Relaxed structures from a DFT study of cubic BN (F-43m) with C on 6.25% of the B sites (5.3×10²¹ cm⁻³); periodic array of neutral dopants, at the undoped r2SCAN lattice

They can include metastable forms, forms that only their symmetry keeps from distorting, and reference structures, such as a clean host or a free molecule. Many lattices were held, and may come from another functional.

A doped cell (B15CN16, net moment 1 μB), relaxed in r2SCAN on the undoped crystal's lattice:
{"group": "R3m", "cell": {"a": 10.21, "c": 6.252}, "sites": [["B", "9b", 0.0819, 0.1637, 0.6646], ["B", "9b", 0.1668, 0.3336, 0.3341], ["B", "9b", 0.167, 0.0835, 0.3377], ["B", "18c", 0.0012, 0.2504, 0.999], ["C", "3a", 0, 0, 0.0488], ["N", "3a", 0, 0, 0.7236], ["N", "9b", 0, 0.5, 0.7507], ["N", "9b", 0.0845, 0.1689, 0.4149], ["N", "9b", 0.1629, 0.0815, 0.0887], ["N", "18c", 0.0009, 0.2504, 0.7506]]}

A doped cell (B15CN16), relaxed in r2SCAN on the undoped crystal's lattice:
{"group": "I-43m", "cell": {"a": 7.219}, "sites": [["B", "6b", 0, 0, 0.5], ["B", "24g", 0.003, 0.2506, 0.7494], ["C", "2a", 0, 0, 0], ["N", "8c", 0.1209, 0.1209, 0.1209], ["N", "24g", 0.1248, 0.374, 0.374]]}
